When the neutral Hf vacancy (V_Hf) (next to 6 Hf, 4 Ir and 4 Zn) in Hf4 Ir1 Zn3 (Pmmm) (supercell size: 32 atoms) is calculated with hybrid DFT (HSE06), the density of states within about 0.4 eV of the Fermi level is 0.370 states/eV per atom. When the neutral Al vacancy (V_Al) (next to 5 Al, 4 Rh, 4 Ru and 1 Ta) in Al2 Rh1 Ru2 Ta1 (P4mm) (pure-element reservoirs, 48-atom supercell) is calculated with GAM (remark: doubtful: it includes the strain energy of another functional's geometry), the defect formation energy is 4.28 eV. We ran DFT (PBEsol) on Ga substituting for Pb (Ga_Pb) in Br5 Pb2 Rb1 (Fmmm) (1 out of 8) and found that its net spin moment of the cell is 1 μB and its largest spin moment on one atom is 0.305 μB. We ran DFT (r2SCAN) on a neutral H interstitial defect (H_i) in C7 Ta6 W1 (P-1) (pure-element reservoirs, 42-atom supercell) and found that its defect formation energy is 1.97 eV. We ran DFT (PBEsol) on the neutral Si vacancy (V_Si) (site 6 of 7) in ordered Sn0.1Ge0.2Si0.7 (P1) (supercell size: 30 atoms) and found that its net spin moment of the cell is 0.100 μB and its largest spin moment on one atom is 0.008 μB. When a 2D slab of ordered MoS0.5Te1.5 (C2/m) (thickness of 3 layers) is calculated with HISS+SOC (remark: doubtful), the electron affinity is 4.30 eV. When In substituting for Co (In_Co) in B2 CoSi (12.5% In doping) is calculated with hybrid DFT (HSE06), the density of states within about 0.4 eV of the Fermi level is 0.218 states/eV per atom, the spin polarisation near the Fermi level is 6.52 % and the largest spin moment on one atom is 0.931 μB. We ran hybrid DFT (HSE06) on Sn substituting for Ti (Sn_Ti) (site 2 of 3) in Li2 O13 Ti6 (C2/m) (1 out of 12) (remark: doubtful: the cell isn't fully relaxed) and found that its calculated widest gap near the Fermi level is 4.565 eV and its calculated gap between filled and empty levels is 4.565 eV. Experiment gives undoped Li2 O13 Ti6 (C2/m) a band gap of 3.52 eV (powder). We ran DFT (r2SCAN) on Mn1 Nb1 (Pm-3m) and found that its lattice constant a is 3.051 Å, its density is 8.647 g/cm³, its mean distance to the nearest neighbour is 2.642 Å and its mean distance from Mn to its 8 nearest neighbours is 2.642 Å. When Al3 Ir1 Ni2 Y3 (P31m) is calculated with vdW-DF2, the density of states within about 0.4 eV of the Fermi level is 0.766 states/eV per atom. We ran hybrid DFT (HSE06) on the (100) face of Al2 Au8 Zn1 (P-1) (t_film = 9.0 Å) (remark: doubtful: the cells may differ in a second way, such as a distortion that only some of them made, so their differences needn't come from the stated change) and found that its work function is 4.61 eV. We ran r²SCAN+D3(BJ) on the (110) face of Ag1 Ca3 Mg2 (P4/mmm) (t_film = 10.5 Å) and found that its density of states within about 0.2 eV of the Fermi level is 0.840 states/eV per atom. We ran SevenNet-l3i5+D3(BJ) (machine-learned potential) on Cd5 Hg2 In1 S12 Zn4 (Cm) (short dopant–dopant distance) and found that its interaction energy of the pair (negative for attraction) is 0.660 eV. When the (110) surface of Y5Bi4S (I4/m) (6.8 Å film) is calculated with DFT-LDA, the density of states within about 0.2 eV of the Fermi level is 0.448 states/eV per atom. We ran DFT (PBEsol) on a neutral Ti vacancy (site 2 of 2) in MgZrTiO5 (Cm) (48-atom cell, from the pure elements) and found that its defect formation energy is 12.31 eV. We ran DFT (r2SCAN) on Ba4 Ca4 Cd3 Zn1 (Cm) and found that its volume is 41.9 Å³/atom.